First-principles data

With WC, we obtain for thallium chloride (No. 225) a conduction-band effective mass of 0.32 mₑ. Experimentally, TlCl (Pm-3m) has an electron mass of 0.56 m_e (polaron mass, cyclotron resonance).
Calculations on lithium antimonide (No. 225) (+1.6% uniaxial strain along [110], other dimensions held) with GGA-PBE (remark: doubtful) yield a conduction-band effective mass of 0.37 mₑ.
Calculations on indium phosphide (-3% uniaxial strain along [001]) with SCAN yield a conduction-band effective mass of 0.07 mₑ. Measurements on unstrained InP (F-43m) find an electron mass of 0.077 m_e (at Γ).
Calculations on defect chalcopyrite cadmium thioaluminate (No. 82) with r²SCAN yield a conduction-band effective mass of 0.29 mₑ.
With PBE+SOC, we obtain for rock-salt SrS (Fm-3m) a conduction-band effective mass of 0.41 mₑ.
With GGA-PBEsol, we obtain for Na3LiBr4 (No. 221) a conduction-band effective mass of 0.32 mₑ.
With RPBE, we obtain for zinc-blende boron nitride (at 6 GPa) a conduction-band effective mass of 0.39 mₑ.
Calculations on ScAlN2 (R-3m) (+1.6% biaxial strain in the (0001) plane) with GGA-PBEsol yield a conduction-band effective mass of 0.36 mₑ.
With DFT-LDA, we obtain for RbBiS2 (R-3m) a conduction-band effective mass of 0.22 mₑ.
Calculations on antifluorite rubidium sulfide (No. 225) (+0.75% uniaxial strain along [001]) with GGA-PBE yield a conduction-band effective mass of 0.34 mₑ.
With mBJ, we obtain for T2-MgAl2C2 (+2% uniaxial strain along [11-20], other dimensions held) a conduction-band effective mass of 0.40 mₑ.
Calculations on NaBiSe2 (No. 166) with PW91 yield a conduction-band effective mass of 0.17 mₑ.
Calculations on rock-salt CaSe (Fm-3m) (at 6 GPa) with GGA-PBEsol yield a conduction-band effective mass of 0.33 mₑ.
Calculations on Ga2InP3 (No. 156) with GGA-PBE yield a conduction-band effective mass of 0.07 mₑ.
Calculations on Al3P2As (I-4m2) with GGA-PBEsol (remark: doubtful) yield a conduction-band effective mass of 0.32 mₑ.
With WC, we obtain for NaCl-type barium telluride (+1% biaxial strain in the (110) plane) (remark: doubtful) a conduction-band effective mass of 0.36 mₑ.
With TASK, we obtain for aluminum arsenide (-1% uniaxial strain along [111]) a conduction-band effective mass of 0.31 mₑ. Measurements on unstrained AlAs (F-43m) find an electron mass of 0.71 m_e (density-of-states, X minimum).
With AM05, we obtain for zinc selenide (at 1.5 GPa) a conduction-band effective mass of 0.10 mₑ. In experiments on ZnSe (F-43m) at ambient pressure, the electron mass is 0.16 m_e (zone-centre band edge, estimated for 0 K).
Calculations on ScB3N4 (No. 215) with r²SCAN yield a conduction-band effective mass of 0.49 mₑ.
Calculations on zinc-blende ZnS (F-43m) (+0.8% biaxial strain in the (001) plane) with r²SCAN yield a conduction-band effective mass of 0.20 mₑ. As measured, unstrained ZnS (F-43m) has an electron mass of 0.2 m_e (infrared cyclotron resonance in pulsed fields).
Calculations on zinc silicon nitride (No. 156) (+1% biaxial strain in the (10-10) plane) with GGA-PBE yield a conduction-band effective mass of 0.20 mₑ.
With GGA-PBEsol, we obtain for rhombohedral potassium niobate (No. 160) (-0.75% biaxial strain in the (0001) plane) a conduction-band effective mass of 0.61 mₑ.
With GGA-PBEsol, we obtain for Na2O (Fm-3m) (at 5 GPa) a conduction-band effective mass of 0.33 mₑ.
With rev-vdW-DF2, we obtain for Mg3PbSe4 (P-43m) (on the lattice of Mg3HgSe4) a conduction-band effective mass of 1.25 mₑ.